Task: estimate the DFT-r2SCAN result for In4Ga2As3Sb3 (C2) (+1.2% uniaxial strain along [001]).
Answer: V/N 29.7 Å^3/atom

Task: estimate the DFT-PBEsol result for Bi2Mn2Ba (#139).
Answer: V/N 27.3 Å^3/atom

When unstrained Os2Si3 (Pbcn) is measured, the volume is 13.74 Å³/atom (diffraction).
Q: What does DFT-PBEsol give for Os2Si3 (Pbcn) (+1.5% biaxial strain in the (001) plane)?
A: The V/N is 14.2 Å^3/atom.

Q: What does DFT-r2SCAN give for Hg3Cd2ZnS3Te3 (#8)?
A: The V/N is 29.3 Å^3/atom.

Task: estimate the DFT (LDA) result for Ga5SbSe4Te5 (#8).
Answer: V/N 26.1 Å^3/atom

Q: What does DFT-PBE give for RbIn3Se2 (P6/mmm)?
A: The V/N is 30.8 Å^3/atom.

Q: What does rigid-ion Morse (force field) give for SnSi2O6 (#21) (+3% uniaxial strain along [010])?
A: The V/N is 16.9 Å^3/atom.

Task: estimate the DFT-PBEsol result for double perovskite AlLiNa2H6 (+2% uniaxial strain along [110]).
Answer: V/N 9.8 Å^3/atom